Calculated properties

olivine Mg$_2$GeO$_4$ by r²SCAN -> volume 11 Å³ per atom; vs experimental value: Mg2GeO4 (Fd-3m): volume = 10.01 Å³/atom (diffraction)